Simulation summary

compound	space group	case	theory	remark	magnetic moment per atom [μB/atom]	experiment
Ta3Co7FeAl	P3m1	-	SOGGA	-	0.23	-
Na2LiVH6	Fm-3m	-	DFT-PBEsol	-	0.20	-
CoIrPt2Cu2	C2/m	-	DFT-r2SCAN	-	0.47	-
Mn₃Si (trimanganese silicide)	Pm-3n	-	rev-vdW-DF2	-	0.40	-
CsMnVF6	P-31c	-	DFT-PBEsol	-	0.78	-
Ni₂PdCu₃Fe₆	P4/mmm	biaxial ε_∥ = -1.5%, (001) plane	DFT-r2SCAN	-	1.59	-
NiCr₄InSe₈	F-43m	-	DFT (LDA)	doubtful	0.78	-
AlZnFe₂	I4/mmm	collinear AFM, moments changing sign from one (110) plane to the next	DFT-PBEsol	-	0.20	-
CuMn₂Ge	P4/mmm	two-up, two-down spin sequence	DFT (LDA)	-	0.00	-
Pd₄Co₂Fe₃Mn	Pmm2	-	HSE03	-	1.94	-
Mn2Fe3Pt3	R3m	at 6 GPa	DFT-r2SCAN	-	0.00	-
PtVTiS₆	Cm	in the TiVPtSe₆ lattice	MS-B86bl	-	0.11	-
PdAuPt₄Co₂	P4mm	-	LDA (VWN)	-	0.62	-
SnNiMn₂	P4/mmm	-	LAK	-	2.01	SnNiMn2 (alloy, Fm-3m): saturation moment per atom 0.7 μB (3 K, SQUID M(H) extrapolated from 7 T to zero field)
Sn₆Ru₅Co	C2/m	biaxial ε_∥ = +2.4%, (001) plane	DFT-r2SCAN	doubtful: the cells may be in different spin or electronic states, so their differences needn't come from the stated change	0.45	-
Pt₄Fe₂MoCu	P4/mmm	biaxial ε_∥ = -0.75%, (001) plane	DFT-HSE06	-	0.95	-
Cd2MnPN4	Fmm2	-	DFT-r2SCAN	-	0.00	-
AlMnLa₃S₇	P6₃	collinear AFM, moments changing sign from one (0001) plane to the next	DFT-HSE06	-	0.00	-
ReOsO₆	-	free-standing 2D crystal, in-plane ε_xx = ε_yy = +3.2%	DFT-r2SCAN	-	0.15	-
Co₃Mn₂Ge	P6₃/mmc	-	HISS	-	2.20	-
Heusler MnNi2Sb	Fm-3m	+1% uniaxial strain along [001]	DFT (LDA)	-	1.00	unstrained MnNi2Sb (L21, Fm-3m): saturation moment per atom 0.88 μB (spontaneous magnetisation at 4.2 or 5 K)
Nd₂BaO₄	Cmcm	-	DFT-PBEsol	-	0.86	-
rutile VO2	P42/mnm	+2.4% uniaxial strain along [110], other dimensions held	vdW-DF-cx	-	0.33	-
SnAuCo₂	P4/mmm	-	DFT (LDA)	-	0.28	-